Computed values

formula; symmetry; theory; remark; result; experiment
monoclinic Co7CuAs16O48; C2/m; HSE06; the magnetic order is undecided; "maximum local magnetic moment 2.69 μ_B; J_s 0.03 T; energetic preference for ferromagnetism over the lowest-lying alternative ordering -5 meV per magnetic atom"; -
cubic ordered Hf0.5Zr0.5Ru; Fm-3m; r2SCAN; -; "shear modulus of elasticity 99 GPa; elastic modulus 256 GPa"; -
RbPSeS2; Immm; r2SCAN+rVV10; -; enthalpy of formation -0.76 eV/atom; -
tetragonal WFe2MgSr6O14; P4; r2SCAN+U; -; "shear modulus of elasticity 75 GPa; elastic modulus 188 GPa"; -
Na2SrTeI2; Pmmn; HSE06; -; theoretical E_g^dir 3.42 eV; -
orthorhombic SbClF2; Ama2; r2SCAN; -; "density 3.71 g/cm^3; E_compound − E_competing phases 25 meV atom⁻¹; cohesive energy E_c 3.38 eV/atom"; -
Zr3Ir3SiP2; P-62m; PBEsol; -; magnetic moment 0.00 μ_B/atom; -
Cu3TaS4; I-42m; HSE06; -; theoretical band gap E_g 1.59 eV; Cu3TaS4 (P-43m): optical gap 2.7 eV (at an unstated temperature, by optical absorption)
monoclinic Mo2ZnO4; C2/c; r2SCAN+U; -; "shear modulus of elasticity 57 GPa; elastic modulus 155 GPa"; -
tetragonal AlPt5Y(001) slab; P4/mmm; r2SCAN; -; surface energy γ 1.78 J m⁻²; -
hexagonal W3B2C2; P6_3/mmc; r2SCAN; -; atomic volume 9.9 A^3/atom; -
LiCuMgSnS4; Pc; r2SCAN; -; magnetic moment 0.00 μ_B/atom; -